1. Ba4N2F (R-3m, rhombohedral): PBEsol D(E) averaged from about 0.4 eV below to about 0.4 eV above E_F 0.287 states/eV per atom
2. (100)-oriented SrPdAuSi2 surface (I-4m2, tetragonal), 4.3 Å thick film: HISS (remark: doubtful: it includes the strain energy of another functional's geometry) specific surface energy 0.9 J/m²
3. LaPdAg2In4 (R-3m): HSE06 D(E) averaged from about 0.4 eV below to about 0.4 eV above E_F 0.352 states/eV per atom
4. MgSc4Ir2Cu (R-3m), neutral Cu-on-Ir antisite, 32-atom cell: HISS D(E) averaged from about 0.4 eV below to about 0.4 eV above E_F 0.493 states/eV per atom
5. Pt4Ni3Pd3Cu2 (I4/mmm, tetragonal): HSE06 (remark: doubtful) ΔE_mix vs. P4/mmm Pt2Pd3Cu and P4/mmm Pt2Ni3Cu -33.99 meV per atom
6. Ti3Mo2Ni (P4/mmm), Zr substituting for Ti (14-fold site), 8.33% Zr: HISS D(E) averaged from about 0.4 eV below to about 0.4 eV above E_F 0.811 states/eV per atom
7. Rb2LaNb2O7Cl (P4/mmm), N substituting for O (6-fold site), 14.3% N: AM05 (remark: doubtful: differences from other cells or methods may come from unequal k-meshes, smearings or other settings) maximum site-projected spin moment 0.556 μB
8. InAlP2 (Pmm2), neutral P vacancy (site 5 of 6), 24-atom cell: HSE06 calculated widest gap in the density of states around E_F 0.982 eV, calculated electronic gap between occupied and empty levels 0.000 eV [observed: In0.5Al0.5P (zincblende random alloy, F-43m): smallest direct gap 2.6 eV (film, low-temperature optical absorption)]